Compound & Symmetry & Case & Method & Remark & Result & experiment \\
\hline
Ba₂H₃Br & P-3m1 & +4.5% shear strain between [11-20] and [1-100] & r2SCAN & - & mean nearest-neighbour distance 2.747 Å; min. Ba–1NN distance 2.577 Å; longest Ba bond length in the first coordination shell 3.052 Å & - \\
Cd₂InN & R-3m & - & SevenNet-l3i5 (machine-learned potential) & - & enthalpy of formation 0.4 eV per atom & - \\
L12 CrPd₃ & - & -0.5% uniaxial strain along [001] & r2SCAN & - & theoretical band gap Eg 0.0 eV & - \\
Sb4Se4Br3Cl & Cm & - & PBEsol+D3(BJ) & doubtful: it includes the strain energy of another functional's geometry & enthalpy of formation -0.5 eV per atom & - \\
AuBr₃ & R-3m & - & r2SCAN & without LO-TO splitting & highest phonon wavenumber at q = 0 (without LO–TO splitting) 161 1/cm & - \\
hcp Sc & P6₃/mmc & - & PBEsol & - & basal-plane ρe-ph at 300 K 61.78 uOhm cm; c-axis electron-phonon resistivity at 300 K 23.58 uOhm cm; electron-phonon coupling strength λ 0.492; mean free path of electrons at 300 K 2.345 nm & resistivity = 70.9 μΩ cm (in the basal plane, 295 K, handbook value), resistivity = 26.9 μΩ cm (α, single crystal, along c, 298 K) \\
WRh₂Cu & I4/mmm & - & r2SCAN & - & resistivity ρ at 300 K 10 uOhm cm & - \\
Mg₈NiRh₃ & C2/m & - & r2SCAN+rVV10 & - & electronic density of states near the Fermi level (within about 0.4 eV) 0.318 states/eV per atom; mixing enthalpy with respect to I4/mmm Mg₂Rh and I4/mmm Mg₂Ni -4.401 meV atom⁻¹ & - \\
Ag₂HgGeS₄ & I-42m & -2% biaxial strain in the (001) plane & HSE06 & - & theoretical minimum direct band gap 1.364 eV; E_strained − E_unstrained 3.635 meV atom⁻¹; mean in-plane normal stress in the tension-positive convention -1.268 GPa & - \\
Ge3C & P3m1 & - & HSE06 & doubtful: it includes the strain energy of another functional's geometry & enthalpy of formation 0.6 eV per atom & - \\
Mn2CoAl & F-43m & +1.5% biaxial strain in the (110) plane & PET-OMat-S+D3(BJ) (machine-learned potential) & - & E_strained − E_unstrained 6.572 meV atom⁻¹; mean in-plane normal stress in the tension-positive convention 5.991 GPa & - \\
CaTe & P6₃/mmc & at 1.5 GPa, started as wurtzite & HISS & - & theoretical band gap Eg 3.0 eV & CaTe (Fm-3m) at ambient pressure: optical gap = 4.1 eV \\
Cu₂In₂Sn & P-3m1 & on the lattice of Rh2In2Sn & LDA & - & electronic density of states near the Fermi level (within about 0.2 eV) 0.338 states/eV per atom & - \\
CsGaSe₂-mC16 & - & on the lattice of CsAlSe2 & r2SCAN+D3(BJ)-ATM & - & mean clamped-ion dielectric constant 3.973; direction-averaged n(0) 1.993 & - \\
TeO₂ & Fdd2 & at 5 GPa & PBEsol & doubtful: it relaxed to a cell whose proportions differ from the given one's by over 8%; without LO-TO splitting & highest phonon wavenumber at q = 0 (without LO–TO splitting) 697 1/cm & TeO2 (P43212) at ambient pressure: highest zone-centre phonon = 786 cm⁻¹ (single crystal, 85 K, Raman scattering) \\
ordered MgSe₀.₅S₀.₅ & P-4m2 & 2 + 2 superlattice & WC & - & mean atomic volume 25 Å³/atom & - \\
GaAlN2 & R-3m & at 6 GPa & PET-OMAD-S (machine-learned potential) & - & mean atomic volume 9 Å³/atom & - \\
La2GaAl2Ge & P-6m2 & -0.5% biaxial strain in the (0001) plane & WC & - & electronic density of states near the Fermi level (within about 0.2 eV) 0.438 states/eV per atom; E_strained − E_unstrained 0.707 meV atom⁻¹; mean in-plane normal stress in the tension-positive convention -0.907 GPa & - \\
Ba4LiZn & P4/mmm & - & HSE06 & - & C33 17.26 GPa; C44 7.95 GPa; ν (Hill average) 0.265; longitudinal wave velocity of the polycrystalline aggregate 2.305 km/s; aggregate shear-wave velocity VS 1.304 km/s; θD from elastic constants 118.7 K & - \\
rock salt YSe & Fm-3m & - & HSE06 & - & electronic density of states near the Fermi level (within about 0.4 eV) 0.436 states/eV per atom; Γ-point frequency of the computational cell's topmost phonon branch 211.1 1/cm & - \\
CaNiGeSi₂ & I4mm & - & PET-OMat-S (machine-learned potential) & - & compression modulus 88 GPa & - \\
Ba2AgCu & R3m & - & PBEsol & - & compression modulus 18 GPa & - \\
LiI & P-3m1 & -1% uniaxial strain along [1-100] & HSE06+D3 & - & theoretical band gap Eg 5.2 eV & unstrained LiI (rock salt, Fm-3m): band gap = 6.1 eV (mostly low-temperature values) \\
GaH₃ & Immm & on the lattice of AlH3 & N12 & - & electronic density of states near the Fermi level (within about 0.2 eV) 0.123 states/eV per atom & - \\